Ge1 O6 Si2 (#21), +0.5% biaxial strain parallel to (001) by DFT (LDA) -> lattice constant a 5.136 Å, lattice constant b 9.030 Å, lattice constant c 5.611 Å, density 2.869 g/cm³, mean distance to the nearest neighbour 1.622 Å, shortest distance from O to its first shell of neighbours 1.607 Å
In3GaN4 (P3m1) by optB88-vdW -> volume 15.3 Å³/atom
ordered W0.25Mo0.75N (#156), ordered P3m1 structure with 6% unlike-atom pairs by DFT-r2SCAN -> energy of formation -0.45 eV/atom
S3 Se1 Ta1 W1 (#156) by PBE+D3(BJ) -> energy of formation -0.95 eV/atom
ordered Ta0.5Nb0.5P (#187) by DFT-r2SCAN -> density of states within about 0.2 eV of the Fermi level 0.154 states/eV per atom, mean Fermi velocity 4.199 10⁵ m/s, shear modulus (Hill average) 125.5 GPa, Young's modulus (Hill average) 311.7 GPa, elastic constant C11 291.2 GPa, elastic constant C12 118.3 GPa
YZnIn (Imma) by DFT-PBEsol -> density of states within about 0.2 eV of the Fermi level 0.801 states/eV per atom
Mo3 W4 (#12) by DFT-PBEsol -> lattice constant a 9.446 Å, lattice constant b 4.444 Å, lattice constant c 5.219 Å, density 15.59 g/cm³, mean distance to the nearest neighbour 2.722 Å, β of the conventional cell 95.69 °
Nb2NPO (P2/m) by DFT-PBEsol -> density of states within about 0.2 eV of the Fermi level 0.519 states/eV per atom
Hf1 Nb1 O8 Zr2 (#115), -3% biaxial strain parallel to (110) by DFT-PBEsol -> lattice constant a 3.539 Å, lattice constant c 9.914 Å, density 7.790 g/cm³, mean distance to the nearest neighbour 2.063 Å, shortest distance from Zr to its first shell of neighbours 2.072 Å, longest distance from Zr to its first shell of neighbours 2.074 Å
Ga1 In1 O6 Sc2 (#164), +1.6% biaxial strain parallel to (0001) by WC -> calculated smallest direct gap 1.922 eV
Hg2 S3 Zn1 (#156) by PW91 -> calculated band gap 0.00 eV
As2 Bi2 S3 Se1 Te2, free-standing 2D crystal by DFT-PBE -> mean distance to the nearest neighbour 2.668 Å, height between the outermost atoms 6.907 Å, lattice constant a 4.028 Å, lattice constant b 7.021 Å, mean distance from the As site to its 3 nearest neighbours 2.543 Å
ordered Ge0.5Si0.5C (#115), -1.5% biaxial strain parallel to (001) by DFT (LDA) -> mean electron mass 0.31 m_e
titania (TiO2) (#154) by DFT-PBE -> volume 20.2 Å³/atom; vs expt.: TiO2 (P42/mnm): volume 10.41 Å³/atom (diffraction)
Hf2 Ir1 Nb1 O8 (#35), uniaxial [100] strain of -2.4% by DFT (LDA) -> lattice constant a 6.519 Å, lattice constant b 6.695 Å, lattice constant c 6.268 Å, density 9.349 g/cm³, mean distance to the nearest neighbour 1.987 Å, shortest distance from Hf to its first shell of neighbours 2.016 Å
Pt4 S1 Se1 Te6 (#156) by rev-vdW-DF2 -> volume 24.3 Å³/atom
CdI2-type hafnium disulphide by DFT (LDA) -> volume 20.7 Å³/atom
Sc3Al2InN6 (C2/m), +3% biaxial strain in the (001) plane by SevenNet-0 (machine-learned potential) -> volume 11.3 Å³/atom
GeSiO4 (Cmmm) by SevenNet-l3i5 (machine-learned potential) (remark: without LO-TO splitting) -> top optical phonon 851 cm-1
LiScF4 (R-3m) by DFT-PBEsol -> volume 11.0 Å³/atom
Co3NiSi8 (C2/m), -3.6% uniaxial strain along [001] by DFT-PBE -> volume 12.8 Å³/atom
ordered In0.5Ga0.5N (#156) by DFT-PBE -> elastic constant C33 284.1 GPa, elastic constant C44 59.06 GPa, Poisson's ratio (Hill average) 0.286, Vickers hardness (empirical estimate) 10.46 GPa, longitudinal speed of sound in a polycrystal 6.033 km/s, transverse speed of sound in a polycrystal 3.305 km/s
YScInN3 (I4mm), -3% biaxial strain in the (100) plane by DFT-PBEsol -> calculated smallest direct gap 0.350 eV
Li2VSe2 (Fmm2), +2% biaxial strain in the (001) plane, other dimensions held by DFT-PBEsol -> net moment 0.60 μB/atom
brownmillerite-type Sr2MnAlO5 by DFT-r2SCAN -> largest spin moment on one atom 3.660 μB
S1 Se1 Sn1 (#156), +2.4% biaxial strain parallel to (0001) by r2SCAN+D3(BJ) -> strain normal to the (0001) plane -2.131 %
PtAu2CoSi4 (Pm) by DFT (LDA) -> volume 14.7 Å³/atom
InGa4Sb5 (R3m), +2% biaxial strain in the (0001) plane by vdW-DF2 -> calculated band gap 0.00 eV
SnReSe4 (P2/m) by DFT-PBEsol -> density of states within about 0.2 eV of the Fermi level 0.680 states/eV per atom, spin polarisation near the Fermi level 16.98 %, largest spin moment on one atom 0.612 μB
paraelectric hexagonal YMnO3 (P63/mmc) by DFT-PBEsol -> energy of formation -2.72 eV/atom
wurtzite aluminium phosphide by r2SCAN+D4 (remark: without LO-TO splitting) -> top optical phonon 444 cm-1
ZrSnS4, sheet by AM05 -> energy of formation -0.87 eV/atom